Calculated properties

At the DFT (r2SCAN) level, rhombohedral yttrium nickel tantalum oxide YNi₂TaO₆ in R3, no. 146 (keeping the ScNi₂TaO₆ lattice) shows a net moment of 0.00 μB per atom. At the vdW-DF2 level, orthorhombic barium indium copper sulfide BaInCuS₃ in Cmcm, no. 63 shows an onset of strong absorption (10 per μm) of 1.629 eV, a reflectance at 589 nm of 23.48 %, a refractive index at 589 nm of 2.801, an extinction coefficient at 589 nm of 0.441, a refractive index at 193 nm of 2.082 and an extinction coefficient at 193 nm of 1.987. At the DFT (r2SCAN) level, orthorhombic NiAg₄ intermetallic in Immm, no. 71 shows a volume of 15.9 Å³ per atom. At the DFT-LDA level, cubic NbCo₂Pb intermetallic in Fm3̄m, no. 225 shows a calculated band gap of 0.00 eV. As measured, BiNiO3 (P-1) has an ordered moment of 1.76 μB (for Ni, 5 K, neutron powder diffraction). At the DFT (PBEsol) level, rhombohedral bismuth nickel oxide BiNiO₃ in R3m, no. 160 shows a density of states within about 0.2 eV of the Fermi level of 0.398 states/eV per atom, a spin polarisation near the Fermi level of -17.56 % and a largest spin moment on one atom of 0.194 μB. According to DFT (PBEsol), tetragonal LuCo₂Ga₂ intermetallic in I4/mmm, no. 139 has a calculated band gap of 0.00 eV. At the DFT-LDA level, orthorhombic CdKSe₄SnTl in I222, no. 23 shows a mean electron mass of 0.45 electron masses. According to hybrid DFT (HSE06), Zr2IrNi3Si4 in P-4m2 (+0.5% biaxial strain in the (001) plane) has a calculated band gap of 0.00 eV. At the hybrid DFT (HSE06) level, hexagonal europium nickel copper arsenide Eu₂NiCuAs₂ in P6̄m2, no. 187 shows a calculated band gap of 0.00 eV. At the hybrid DFT (HSE06) level, orthorhombic Hg₃MgSe₂Te₂ in Cmm2, no. 35 (remark: doubtful) shows an extinction coefficient at 589 nm of 0.443. According to DFT (r2SCAN), Zr2AuGa3 in R-3m (+2.4% biaxial strain in the (11-20) plane, other dimensions held) has a mean distance to the nearest neighbour of 2.817 Å, a shortest distance from Zr to its first shell of neighbours of 3.111 Å and a longest distance from Zr to its first shell of neighbours of 3.342 Å. At the PET-MAD-S 1.6 (machine-learned potential) level, tetragonal sodium silver zinc fluoride NaAgZn₂F₆ in P4/mmm, no. 123 shows a volume of 12.6 Å³ per atom. At the DFT (PBEsol) level, tetragonal potassium strontium phosphide KSrP in P4/nmm, no. 129 (remark: doubtful) shows a mean electronic relative permittivity of 5.798 and a long-wavelength refractive index (mean over directions) of 2.408. According to r²SCAN+rVV10, monoclinic HfS₅SeSn₂ in Cm, no. 8 has a mean distance from the Hf site to its 6 nearest neighbours of 2.595 Å. According to PET-MAD-S 1.6+D3(BJ) (machine-learned potential), monoclinic Ba₃Sc₂Bi₄ intermetallic in C2/m, no. 12 ((100)-plane biaxial strain: +0.75%) has a volume of 39.3 Å³ per atom. According to MACE-MPA-0 (machine-learned potential), tetragonal Mn₂FePtPd₂ intermetallic in P4mm, no. 99 (remark: not the ground state) has a lowest optical phonon at the zone centre (negative if imaginary) of 72.47 cm⁻¹. According to revTPSS, tetragonal CO₂ in P4₂/mnm, no. 136 (at p = 1 GPa) has a calculated smallest direct gap of 7.493 eV. At the SevenNet-0 (machine-learned potential) level, hexagonal cadmium scandium hafnium oxide CdSc₂HfO₆ in P6̄m2, no. 187 shows an energy of formation of -2.79 eV per atom. According to DFT (r2SCAN), orthorhombic As₂CdGe in Ama2, no. 40 has a density of states within about 0.4 eV of the Fermi level of 0.173 states/eV per atom. At the hybrid DFT (HSE06) level, hexagonal Ba₄Pt₂AuZn intermetallic in P6̄m2, no. 187 ((112̄0)-plane biaxial strain: +0.8%) shows a volume of 40.3 Å³ per atom. At the SevenNet-0 (machine-learned potential) level, tetragonal ruthenium platinum nickel germanide RuPtNi₂Ge₂ in P4mm, no. 99 shows a volume of 13.5 Å³ per atom. At the DFT-LDA level, tetragonal FeIn₅ intermetallic in I4/mcm, no. 140 shows a density of states within about 0.4 eV of the Fermi level of 0.729 states/eV per atom, a spin polarisation near the Fermi level of -51.00 % and a largest spin moment on one atom of 2.275 μB. At the optB88-vdW level, orthorhombic lutetium selenide LuSe₅ in Cmcm, no. 63 shows a density of states within about 0.4 eV of the Fermi level of 0.501 states/eV per atom. At the PET-OMat-S (machine-learned potential) level, tetragonal Nb₈Cu intermetallic in I4/mmm, no. 139 shows a volume of 17.7 Å³ per atom. At the DFT-LDA level, monoclinic AlGaSe₂Te₂Zn in C2, no. 5 shows a mean electron mass of 0.15 electron masses. According to rev-vdW-DF2, monoclinic MoPtSe₃Te in Cm, no. 8 (at p = 1.5 GPa) has a density of states within about 0.2 eV of the Fermi level of 0.629 states/eV per atom. According to AK13, monoclinic C₄H₅N₂O₃P in P2₁/c, no. 14 (at p = 1 GPa) has a mean electron mass of 4.70 electron masses. According to hybrid DFT (HSE06), tetragonal TaW₆Ti intermetallic in P4/mmm, no. 123 has a volume of 15.9 Å³ per atom. According to DFT (r2SCAN), Sr3MoS6 in P21/c (remark: doubtful) has a mean electron mass of 0.45 electron masses. Measurements on Y2CuGe6 (Amm2) find a = 4.107, b = 3.995, c = 20.937 Å (polycrystal, powder X-ray diffraction, on the paper's own axes). According to DFT (r2SCAN), orthorhombic yttrium copper germanide Y₂CuGe₆ in Amm2, no. 38 (+2% uniaxial strain parallel to [010]) has a lattice constant a of 4.071 Å, a lattice constant b of 4.084 Å, a lattice constant c of 21.25 Å, a density of 6.365 g/cm³, a mean distance to the nearest neighbour of 2.552 Å and a shortest distance from Ge to its first shell of neighbours of 2.314 Å. At the mTASK level, tetragonal BrCs₂F₆Fe in I4/mmm, no. 139 (collinear AFM, moments changing sign from one (001) plane to the next) shows a net moment of 0.00 μB per atom. According to DFT (r2SCAN), tetragonal C₃Ge₅ in P4̄m2, no. 115 has an energy of formation of 1.09 eV per atom.